[B3LYP] tetragonal BeI2 (space group I41/acd) (remark: it relaxed far from the starting structure): calculated minimum direct band gap = 5.64 eV
[DFT-LDA] zircon-type YbVO4: calculated electronic band gap = 0.00 eV [lab value: optical gap = 3.79 eV (at an unstated temperature, by optical absorption, on a single crystal)]
[revPBE] NiWO4 (space group P2/c): highest phonon frequency as q → 0 including the nonanalytic term = 813 cm^-1
[PBE+D3] BaTiSi3O9 (space group P-6c2): enthalpy of formation = -2.98 eV per atom
[r2SCAN+rVV10] orthorhombic Fe4O5 (space group Cmcm): atomization energy per atom = 5.32 eV per atom
[r2SCAN+rVV10] α-CoI2 (space group P-3m1): mean atomic volume = 30.6 Å^3/atom
[r2SCAN0] monoclinic Ca5(BO3)3F (space group Cm), based on the r2SCAN crystal structure: calculated electronic band gap = 7.10 eV
[QSGW with the vertex] trigonal CaMg2Bi2 (space group P-3m1), structure relaxed with r2SCAN+rVV10: calculated minimum direct band gap = 1.45 eV
[vdW-DF3-opt2] rhombohedral NaInO2 (space group R-3m): enthalpy of formation = -1.80 eV per atom
[r2SCAN with independent particles and G0W0's gap, where absorption reaches 1 per μm] cubic KTaO3, based on the r2SCAN crystal structure (remark: by direct transitions alone, 0.72 eV above the indirect gap): calculated optical band gap energy = 4.61 eV [lab value: band gap = 3.6 eV (powder, diffuse reflectance absorption spectroscopy)]
[revPBE+D3] orthorhombic Ba3Gd2P4S16 (space group Pbcn) (remark: in its own antiferromagnetic order): net spin moment = 0.00 Bohr magnetons per atom
[PBE0] trirutile ZnSb2O6: mean atomic volume = 11.3 Å^3/atom [lab value: volume = 11.19 Å³/atom (diffraction)]
[revTPSS] D03 Fe3Ga: enthalpy of formation = -0.12 eV per atom
[G₀W₀@PBE] orthorhombic Sr2Bi2O5 (space group Pnma), based on the r2SCAN crystal structure: calculated minimum direct band gap = 3.81 eV
[TASK] KSi2P3 (space group C2/c), on the r2SCAN structure: calculated electronic band gap = 1.62 eV
[vdW-DF2] tetragonal Ba2Cu3O4Cl2 (space group I4/mmm): net spin moment = 0.07 Bohr magnetons per atom
[r2SCAN+rVV10] rhombohedral SbAs (space group R3m): mean atomic volume = 25.9 Å^3/atom [lab value: SbAs (R-3m): volume = 25.35 Å³/atom (diffraction)]
[revPBE] cubic FeS2: ε(0) = 26.9 [lab value: static permittivity = 24.11]
[HSE] orthorhombic Ga2SnGeS6 (space group Fdd2): calculated minimum direct band gap = 2.11 eV
[GGA-PBE] orthorhombic K2AgVS4 (space group Fddd): mean atomic volume = 27.4 Å^3/atom [lab value: volume = 26.18 Å³/atom (diffraction)]
[vdW-DF3-opt2] cubic TiCoSn (space group F-43m): net spin moment = 0.00 Bohr magnetons per atom [lab value: saturation moment per atom = 0.119 μB (C1_b half-Heusler)]
[DFT-LDA] Nowotny chimney-ladder Mn15Si26: enthalpy of formation = -0.52 eV per atom
[BLYP] mullite-type Bi2Ga4O9: isotropic shear modulus = 47.5 GPa, isotropic Young's modulus = 119 GPa, Poisson's ratio (polycrystalline average) = 0.254, C11 = 120 GPa, C12 = 56.3 GPa, C13 = 43.0 GPa
[GGA-PBEsol] lithiophilite (LiMnPO4): a-axis lattice constant = 10.372 Å, cell length b = 6.063 Å, c = 4.721 Å [lab value: a = 10.456 Å (olivine, powder XRD, on the paper's own axes)]